Within rMS-RPBEl, GaAl2CuLa in I4mm ((001) biaxial strain, ε = -1.5%) is found to have a mean atomic volume of 19.1 Å³ per atom.

Within PET-OMat-S (machine-learned potential), ordered GaP0.5As0.5 in R-3m is found to have a mean atomic volume of 22.7 Å³ per atom.

Within N12, InGa2AsSb2 in Imm2 (+3% uniaxial deformation along [001]) is found to have a mean atomic volume of 28.8 Å³ per atom.

Within HSE06+D3(BJ), Pt2TaS3Se3 in Cm is found to have a mean atomic volume of 19.1 Å³ per atom.

rock-salt ScP in Fm-3m was studied in r2SCAN meta-GGA, where its mean atomic volume equals 18.8 Å³ per atom. As measured, it has a volume of 18.74 Å³/atom (diffraction).

Within DFT (PBEsol), PdRb2AsP in P21/m ((001) biaxial strain, ε = -2.4%) is found to have a mean atomic volume of 28.3 Å³ per atom.

Within MACE-MPA-0 (machine-learned potential), Al2CuRhTi2 in P-6m2 is found to have a mean atomic volume of 14.8 Å³ per atom.

RbCsCaH4 in I4mm was studied in rev-vdW-DF2, where its mean atomic volume equals 21.9 Å³ per atom.

Ti3TeSe5 in P31m was studied in HSE06+D3(BJ), where its mean atomic volume equals 21.1 Å³ per atom.

Within HSE06 hybrid DFT, ScY2CdC in P4/mmm is found to have a mean atomic volume of 22.3 Å³ per atom.

Within DFT (PBEsol), Ga3InSb3As in Pmm2 (+1.5% uniaxial deformation along [100]) is found to have a mean atomic volume of 28.6 Å³ per atom.

Within AM05, Ti4W3Ta2 in P-3m1 is found to have a mean atomic volume of 16.0 Å³ per atom.

gamma-TeO2 (-3.6% uniaxial deformation along [100]) was studied in r2SCAN+rVV10, where its mean atomic volume equals 14.7 Å³ per atom. In experiments on unstrained TeO2 (P212121), the volume is 15.23 Å³/atom (diffraction).

Within r2SCAN meta-GGA, SiWO5 in C2/c is found to have a mean atomic volume of 12.6 Å³ per atom.

Within r2SCAN meta-GGA, LaAgMgIn4 in P4/mmm is found to have a mean atomic volume of 25.4 Å³ per atom.

PdTi6Sb2 in P-62m was studied in PET-OMAD-S (machine-learned potential), where its mean atomic volume equals 17.5 Å³ per atom.